Calculated properties

According to r2SCAN, Hf₄InC₂Bi (P6̄m2) has a volume per atom of 17.8 Å³ per atom.
According to PBEsol, In2BPAs2 (Pm) has a volume per atom of 22.0 Å³ per atom.
According to HSE12, Ba5SrLa2Zn8 (I4/mmm) has a volume per atom of 32.2 Å³ per atom.
At the r2SCAN level, Pt₃Ni₂ (P1̄) (magnetic ordering: ferromagnetic) shows a magnetization M of 0.57 μB/atom.
At the r2SCAN+rVV10 level, MnVSe₃ (P2₁/m) (under biaxial strain of +0.75% in the (001) plane) shows a magnetization M of 0.00 μB/atom.
According to PBEsol, fluorite-type MgH₂ has a volume per atom of 8.8 Å³ per atom. Experiment gives MgH2 (P42/mnm) a volume of 10.27 Å³/atom (diffraction).
According to r2SCAN+SOC, In2BiTe (P4/mmm) has a volume per atom of 30.7 Å³ per atom.
At the optB88-vdW level, SrTiH₄ (R3̄m) shows a formation energy of -0.39 eV/atom.
According to mTASK, MgY₂ (I4/mmm) (under biaxial strain of +1.5% in the (100) plane) has a DOS within ~0.2 eV of EF of 0.845 states/eV per atom and a Fermi velocity averaged over the Fermi surface of 3.092 10⁵ m/s.
At the evGW0@r2SCAN level, MgZn₂SSe₂ (P3m1) shows a calculated minimum vertical band gap of 1.629 eV.
According to LDA, SrMgGa₄ (P6̄m2) has a formation energy of -0.37 eV/atom.
According to LDA, YbAg2P2 (P-3m1) (remark: doubtful: it includes the strain energy of another functional's geometry) has a formation energy of -0.42 eV/atom.
According to PET-OMat-S (machine-learned potential), InGaNAs (Cm) has a formation energy of -0.04 eV/atom.
According to r2SCAN+rVV10, beta-PbO (Pbcm) has a lattice constant a of 5.922 Å, a b-axis length of 5.503 Å, a c-axis length of 4.721 Å, a D_calc of 9.636 g/cm3 and an average nearest-neighbor distance of 2.233 Å. When it is measured, a = 5.891, b = 5.489, c = 4.775 Å (diffraction, on the paper's own axes) and the density is 9520 kg/m³ (massicot, β).
According to r2SCAN+D3(BJ), HfSnS₂Te₂ (P3̄m1) (under biaxial strain of +1% in the (0001) plane) has a lattice constant a of 3.836 Å, a c-axis length of 12.55 Å, a D_calc of 6.398 g/cm3, an average nearest-neighbor distance of 2.740 Å, a distance from tellurium to the closest atom in its first coordination shell of 2.856 Å and a largest Te–ligand distance in the first coordination shell of 2.856 Å.
According to r2SCAN+D3(BJ), C₂N₄O₄S₃ (C2/c) has a lattice constant a of 13.78 Å, a b-axis length of 8.435 Å, a c-axis length of 8.393 Å, a D_calc of 2.058 g/cm3, an average nearest-neighbor distance of 1.378 Å and a lattice parameter β (conventional cell) of 127.4 deg. Measurements on it find b = 8.436 Å (single crystal, 293 K, single-crystal X-ray diffraction, on the paper's own axes).